Simulation summary

Compound; Space group; System; experimental value; Method; Result
ordered Hf0.75Ti0.25O2; P-4m2; -; -; DFT (r2SCAN); "unit-cell edge length a 3.521 Å; c-axis lattice parameter 10.33 Å; mass per unit volume 9.227 g cm⁻³; mean nearest-neighbor separation 2.013 Å"
ordered NiGe0.5Si0.5; P2_1/m; -; -; DFT-PBE; "unit-cell edge length a 5.292 Å; lattice constant b 3.406 Å; c-axis lattice parameter 5.769 Å; mass per unit volume 6.966 g cm⁻³; mean nearest-neighbor separation 2.317 Å; β (conventional cell) 90.03 °"
AlGaNP; R3m; -; -; DFT-PBEsol; "unit-cell edge length a 3.456 Å; c-axis lattice parameter 17.47 Å; mass per unit volume 3.905 g cm⁻³; mean nearest-neighbor separation 2.061 Å"
Co2CuAgF6; P2_1/m; -; -; PBE+U; "unit-cell edge length a 5.565 Å; lattice constant b 8.023 Å; c-axis lattice parameter 5.674 Å; β (conventional cell) 90.40 °"
ZrCu; Cmcm; +3% uniaxial strain parallel to [001]; unstrained ZrCu (amorphous): density 7.3 g/cm³ (melt-spun metallic glass ribbon); DFT-PBEsol; "unit-cell edge length a 3.149 Å; lattice constant b 10.32 Å; c-axis lattice parameter 4.208 Å; mass per unit volume 7.521 g cm⁻³; mean nearest-neighbor separation 2.661 Å; min. Zr–1NN distance 2.752 Å"
Si; -; P = 3 GPa; Si (diamond cubic, Fd-3m) at ambient pressure: a = 5.431 Å (300 K), density 2329 kg/m³ (298 K); DFT-PBE; "unit-cell edge length a 5.411 Å; mass per unit volume 2.354 g cm⁻³; mean nearest-neighbor separation 2.343 Å; avg. NN distance at the Si site (4 neighbors) 2.343 Å"
Al3Zr2C4; P6_3/mmc; ε_biax = +1% in the (11-20) plane; "Al3Zr2C4 (P63/mmc): a = 3.34 Å (film, in-plane X-ray diffraction); unstrained Al3Zr2C4 (P63mc): density 4.73 g/cm³ (ceramic)"; DFT-PBE; "unit-cell edge length a 3.379 Å; c-axis lattice parameter 22.51 Å; mass per unit volume 4.681 g cm⁻³; mean nearest-neighbor separation 2.125 Å; min. Zr–1NN distance 2.341 Å; longest center-to-vertex distance in the Zr coordination polyhedron 2.517 Å"
Bi3Sb; Pm; -; -; DFT-PBEsol; "unit-cell edge length a 4.642 Å; lattice constant b 4.476 Å; c-axis lattice parameter 6.459 Å; mass per unit volume 9.276 g cm⁻³; mean nearest-neighbor separation 3.018 Å; β (conventional cell) 93.05 °"
GaCuS2; P4/mmm; -2.4% uniaxial strain parallel to [001]; unstrained GaCuS2 (gallite, I-42d): density 4.35 g/cm³ (calculated from X-ray cell); PBE+D3(BJ); "unit-cell edge length a 3.564 Å; c-axis lattice parameter 4.820 Å; mass per unit volume 5.353 g cm⁻³; mean nearest-neighbor separation 2.410 Å; min. Cu–1NN distance 2.410 Å; longest center-to-vertex distance in the Cu coordination polyhedron 2.520 Å"
SnZn3Pd3Ge; Pm; -; -; DFT-PBEsol; "unit-cell edge length a 4.720 Å; lattice constant b 4.467 Å; c-axis lattice parameter 5.784 Å; mass per unit volume 9.628 g cm⁻³; mean nearest-neighbor separation 2.652 Å; β (conventional cell) 91.59 °"
ordered Sc0.75In0.25N; P4/mmm; -; -; DFT-PBE; "unit-cell edge length a 3.224 Å; c-axis lattice parameter 9.188 Å; mass per unit volume 5.315 g cm⁻³; mean nearest-neighbor separation 2.246 Å"
NbTaLi2S6; R3; ε_biax = +2% in the (0001) plane; -; DFT-PBE; "unit-cell edge length a 6.441 Å; c-axis lattice parameter 16.70 Å; mass per unit volume 3.988 g cm⁻³; mean nearest-neighbor separation 2.384 Å; min. Ta–1NN distance 2.335 Å; longest center-to-vertex distance in the Ta coordination polyhedron 2.613 Å"
IrLaGe3; I4mm; -; a = 4.434 Å (single crystal, 300 K, single-crystal X-ray diffraction); DFT (r2SCAN); "unit-cell edge length a 4.449 Å; c-axis lattice parameter 10.09 Å; mass per unit volume 9.127 g cm⁻³; mean nearest-neighbor separation 2.596 Å; min. La–1NN distance 3.245 Å; longest center-to-vertex distance in the La coordination polyhedron 3.535 Å"
Ni4TbAs2; P4_2/mnm; -; -; DFT-PBE; "unit-cell edge length a 7.244 Å; c-axis lattice parameter 3.782 Å"
ordered Al0.5Ga1.5O3; R3; -; -; DFT-PBEsol; "unit-cell edge length a 4.948 Å; c-axis lattice parameter 13.34 Å; mass per unit volume 5.849 g cm⁻³; mean nearest-neighbor separation 1.908 Å; min. O–1NN distance 1.882 Å; longest center-to-vertex distance in the O coordination polyhedron 2.100 Å"
AlFe2Mn; I4/mmm; P = 6 GPa; -; DFT-PBEsol; "unit-cell edge length a 3.927 Å; c-axis lattice parameter 5.542 Å; mass per unit volume 7.524 g cm⁻³; mean nearest-neighbor separation 2.403 Å; min. Mn–1NN distance 2.403 Å; longest center-to-vertex distance in the Mn coordination polyhedron 2.403 Å"
BaErPI2; P-6m2; P = 6 GPa; -; rVV10; "unit-cell edge length a 4.413 Å; c-axis lattice parameter 10.80 Å; mass per unit volume 5.373 g cm⁻³; mean nearest-neighbor separation 2.983 Å; avg. NN distance at the Er site (3 neighbors) 2.548 Å"
natrite (Na2CO3); -; +3% uniaxial strain parallel to [001]; "Na2CO3 (C2/m): a = 8.92, b = 5.245, c = 6.05 Å (single crystal, 295 K, single-crystal X-ray diffraction, on the paper's own axes); unstrained Na2CO3 (C2/m): density 2.54 g/cm³ (298 K)"; DFT-PBEsol; "unit-cell edge length a 8.797 Å; lattice constant b 5.262 Å; c-axis lattice parameter 6.194 Å; mass per unit volume 2.516 g cm⁻³; mean nearest-neighbor separation 1.679 Å; min. C–1NN distance 1.296 Å"
SnTiSSe3; -; nanosheet, uniaxial strain ε_xx = -1%, x ∥ shortest lattice vector; -; DFT-PBE; "unit-cell edge length a 3.604 Å; lattice constant b 6.605 Å; mean nearest-neighbor separation 2.546 Å; z_max − z_min of the atomic positions 3.131 Å; min. Sn–1NN distance 2.653 Å; longest center-to-vertex distance in the Sn coordination polyhedron 2.866 Å"
Hf2SrBaO6; Amm2; -; -; DFT (LDA); "unit-cell edge length a 8.179 Å; lattice constant b 5.784 Å; c-axis lattice parameter 5.784 Å; mass per unit volume 8.228 g cm⁻³; mean nearest-neighbor separation 2.205 Å"
hexagonal Cr2N; -; ε_biax = +1.5% in the (0001) plane; "unstrained Cr2N (P-31m): density 6.51 g/cm³ (X-ray density); unstrained Cr2N (hexagonal, P-31m): a = 4.806, c = 4.478 Å"; DFT-PBEsol; "unit-cell edge length a 4.789 Å; c-axis lattice parameter 4.289 Å; mass per unit volume 6.902 g cm⁻³; mean nearest-neighbor separation 1.909 Å; min. N–1NN distance 1.904 Å; longest center-to-vertex distance in the N coordination polyhedron 1.928 Å"
CuPt-ordered In0.5Ga0.5P; R3m; ε_biax = -2% in the (0001) plane; -; DFT-PBE; "unit-cell edge length a 3.972 Å; c-axis lattice parameter 20.13 Å; mass per unit volume 4.465 g cm⁻³; mean nearest-neighbor separation 2.416 Å; min. Ga–1NN distance 2.373 Å; longest center-to-vertex distance in the Ga coordination polyhedron 2.418 Å"
Mn3Fe3Ga2; C2/m; +0.8% biaxial strain in the (010) plane; -; DFT-PBEsol; "unit-cell edge length a 7.921 Å; lattice constant b 3.583 Å; c-axis lattice parameter 7.442 Å; mass per unit volume 8.423 g cm⁻³; mean nearest-neighbor separation 2.491 Å; min. Fe–1NN distance 2.494 Å"
Li4TiO4; Cmcm; -; -; DFT-PBEsol; "unit-cell edge length a 7.891 Å; lattice constant b 7.376 Å; c-axis lattice parameter 6.109 Å; mass per unit volume 2.608 g cm⁻³; mean nearest-neighbor separation 1.878 Å; min. O–1NN distance 1.824 Å"